Computed values

| Compound | Symmetry | Functional | Remark | Magnetic moment per atom [Bohr magnetons per atom] | experiment |
|---|---|---|---|---|---|
| V₃CO₃ | Pm-3m | DFT (PBE) | - | 0.1 | - |
| LiBeSb | P63mc | r²SCANh | - | 0.0 | - |
| Lu₃SiC | Pm-3m | DFT (r2SCAN) | - | 0.0 | - |
| Sr2(HSO4)2(SO4) | C2/c | r²SCAN+rVV10 | - | 0.0 | - |
| Li5Mn3O8 | C2/m | r²SCAN+U | the magnetic order is undecided | 0.6 | - |
| Si₂B₁₁O₁₀S₇ | P3 | r²SCAN+rVV10 | - | 0.0 | - |
| RbNiWCl₆ | P-6m2 | r²SCAN+U+rVV10 | - | 0.0 | - |
| RbRhHg3 | P63/mmc | r²SCAN+rVV10 | - | 0.0 | - |
| γ-PdCl2 | P21/c | rev-vdW-DF2 | - | 0.0 | - |
| CsGaCl4 | I41/a | optB86b-vdW | - | 0.0 | - |
| GdYB₄C₄ | P4/m | DFT (r2SCAN) | - | 0.7 | - |
| Yb₂(BO₃)F | Amm2 | DFT (r2SCAN) | - | 0.0 | - |
| CdTc₂Te₃ | I-4m2 | r²SCAN+rVV10 | - | 0.0 | - |
| half-Heusler HfPdSn | F-43m | DFT (PBE) | - | 0.0 | - |
| MnFe3B | Amm2 | DFT (r2SCAN) | - | 0.0 | - |
| ordered BaTe₀.₈S₀.₂ | R-3m | DFT (PBE) | - | 0.0 | - |
| La₂V₂O₃Se₂ | I4/mmm | DFT (r2SCAN) | - | 0.0 | - |
| NiCo₂O₂(BO₃) | P2/m | DFT (r2SCAN) | - | 0.1 | - |
| Nd₂NiO₄ | I4/mmm | r²SCAN+U | 4f moments left out | 0.0 | - |
| La₂CoMnO₆ | P2₁/m | DFT (r2SCAN) | - | 0.5 | La2CoMnO6 (P21/c): saturation moment per atom 0.568 μB (powder, 5 K, vibrating-sample magnetometry at 5 T) |
| Rb₂NaGdF₆ | I4/m | DFT (r2SCAN) | the magnetic order is undecided | 0.7 | - |
| CsAg₂P₄ | I4/mmm | DFT (r2SCAN) | - | 0.0 | - |
| Er₇P₂Se₆ | Fm-3m | DFT (r2SCAN) | 4f moments left out | 0.0 | - |
| FeSi(PO₄)₂ | C2/m | r²SCAN+U | - | 0.0 | - |